Simulation summary

crystal	symmetry	system	theory	remark	result	expt.
cubic calcium titanate	Pm-3m, no. 221	-	PBEsol+U	-	bulk modulus B 180 GPa	CaTiO3 (Pnma): bulk modulus = 180.6 GPa (X-ray diffraction in a diamond-anvil cell)
monoclinic ordered Mo0.5W0.5S2	C2/m, no. 12	2D sheet, layer count 1	PBE+D3(BJ)	-	cleaving energy 0.54 J m⁻²	-
rhombohedral GaCu2Sr	R-3m, no. 166	(11-20) face, 6.3 Å thick film	r2SCAN meta-GGA	-	theoretical band gap 0.00 eV	-
orthorhombic In6AgNi5	Pmmm, no. 47	-	DFT (PBE)	-	electronic DOS in a window of about ±0.4 eV centered on the Fermi energy 0.530 states/eV per atom	-
LiAsSe2	C2/m	(110) surface, 16.3 Å film	optB86b-vdW	-	IP 5.14 eV	-
B2NP	R3m	(11-20) surface, 7.2 Å film	vdW-DF-cx	doubtful: it includes the strain energy of another functional's geometry	surface energy per unit area 0.94 J m⁻²	-
Cu2NiSn	Pmn21	-	MACE-MPA-0 (machine-learned potential)	-	lowest zone-centre optic mode frequency (negative when imaginary) 85.97 cm^-1	-
tetragonal AlGa2NAs2	I-4m2, no. 119	(100) face, 5.7 Å thick film	PBEsol+D3(BJ)	-	work function Φ 4.76 eV	-
ScTiCN	R3m	-	PET-OMAD-S (machine-learned potential)	without LO-TO splitting	highest optical phonon frequency at Γ 701 cm^-1	-
LaTaO4	Cmc21	Cl substituting for O (site 2 of 4), 1 in 16	DFT (PBEsol)	-	a 3.925 Å; lattice constant b 15.35 Å; cell parameter along the c axis 5.626 Å; average nearest-neighbor distance at the 2-coordinate dopant site 2.494 Å; atomic volume change ΔΩ/Ω_0 4.550 %	-
monoclinic AlGaInN3	P2_1, no. 4	(001) face, 4.9 Å thick film	DFT (PBEsol)	-	IP 5.89 eV	-
rutile MgF2	P42/mnm	S substituting for F, 1 in 16	PBE+D3(BJ)	doubtful: it includes the strain energy of another functional's geometry	ΔE_sub 6.36 eV	-
rhombohedral bismuth	R-3m, no. 166	(11-20) face, 4.6 Å thick film	DFT-LDA	-	work function Φ 4.13 eV	Bi (R-3m): work function = 4.4 eV (average over several experimental determinations)
Cs2AgYBr6	Fm-3m	neutral H interstitial, 30-atom cell, from the pure elements	DFT (PBEsol)	-	formation energy E_f 2.27 eV	-
cubic Hg3Zr	Pm-3m, no. 221	substitutional copper impurity at the zirconium site, sublattice concentration 1/8	DFT (PBEsol)	doubtful	electronic DOS in a window of about ±0.4 eV centered on the Fermi energy 0.667 states/eV per atom	-
HgMg4Te5	I-4	-	r2SCAN meta-GGA	-	a 10.25 Å; cell parameter along the c axis 6.483 Å; crystallographic density D_x 4.564 g/cm3; mean nearest-neighbor separation 2.799 Å; shortest interatomic distance d_min 2.792 Å	-
L10 CoPt	P4/mmm	(110) surface, 5.7 Å film	rVV10	-	work function Φ 5.33 eV	-
monoclinic CdTa2O6 (cadmium metatantalate)	C2/m, no. 12	-	optB88-vdW	-	m_e* 0.90 m_e	-
B2O3	R-3c	sheet, 3 layers	r2SCAN+rVV10	-	IP 7.51 eV	-
trigonal Zn5MgO6	P31m, no. 157	(10-10) face, 4.9 Å thick film	HSE06@PBE	-	theoretical band gap 3.57 eV	-
Mg3ZnGe2Si2N8	P1	-	DFT (PBE)	-	m_e* 0.28 m_e	-
cubic Cd3Na	Fm-3m, no. 225	neutral cadmium monovacancy (next to 8 Cd), 32-site supercell, μ_Cd at the Cd-rich limit	DFT (PBE)	-	formation energy E_f 0.88 eV	-
trigonal ordered GaTe0.25Se0.75	P3m1, no. 156	neutral gallium antisite on the selenium site (site 2 of 3), 32-atom host supercell	PBE+D3(BJ)	doubtful: the moment doesn't fit the electron count, so bands are partly filled on this k-mesh	net spin magnetic moment per cell 0.667 μB; largest local magnetic moment (spin contribution) 0.091 μB	-
trigonal WTiCN	P3m1, no. 156	-	r2SCAN meta-GGA	doubtful: it includes the strain energy of another functional's geometry	E_f -0.80 eV/atom	-
chalcopyrite-type zinc germanium phosphide	-	-	DFT (PBE)	-	c44 61.38 GPa	-
chalcopyrite SnMgAs2	-	(110) face, 10.8 Å thick film	DFT-LDA	-	IP 5.29 eV	-
demicheleite-(I) (bismuth sulfoiodide)	-	(010) face, 4.2 Å thick film	LAK	-	EA 3.93 eV	BiSI (Pnma): electron affinity = 4.3 eV (film, nanostructure, UPS ionisation energy minus optical gap)
orthorhombic Hg2K	Imma, no. 74	-	BLYP	doubtful: it includes the strain energy of another functional's geometry	E_f -0.18 eV/atom	formation enthalpy = -20 kcal/mol (298 K)
monoclinic PtZrS2Se2	Pm, no. 6	-	MACE-MPA-0+D3(BJ) (machine-learned potential)	-	atomic volume 21.7 Å³ per atom	-
B3SbAs2	Imm2	(010) surface, 10.5 Å film	SCAN	doubtful: it includes the strain energy of another functional's geometry	surface energy per unit area 1.66 J m⁻²	-
rhombohedral Ta2LiNaO6	R3, no. 146	-	DFT (PBEsol)	-	aggregate shear-wave velocity V_S 2.388 km/s; Debye temperature from elastic wave velocities 347.1 K	-
monoclinic Li4GeSiS6	Cm, no. 8	-	MACE-MPA-0 (machine-learned potential)	without LO-TO splitting	highest optical phonon frequency at Γ 544 cm^-1	-